Simulation summary

PBE+D3(BJ) predicts that NaAlBr4 in Cmmm has a calculated minimum direct band gap of 2.181 eV.
In experiments on WMoS2Se2 (alloy, P63/mmc), the optical gap is 1.74 eV (nanostructure, UV-Vis absorbance). PBE+D3(BJ) predicts that WMoS₂Se₂ in Pm, no. 6 (-1.5% (001) biaxial strain, out-of-plane dimension fixed) has a calculated minimum direct band gap of 1.070 eV.
HSE06 hybrid DFT predicts that ordered Sn₀.₂₅Ge₀.₁₂₅Si₀.₆₂₅ in Cmm2, no. 35 has a calculated minimum direct band gap of 0.714 eV.
Experiment gives SrHfO3 (Pnma) a band gap of 6.1 eV (film, spectroscopic ellipsometry). r²SCAN+SOC predicts that cubic perovskite SrHfO₃ (at a pressure of 5 GPa) has a calculated minimum direct band gap of 4.405 eV.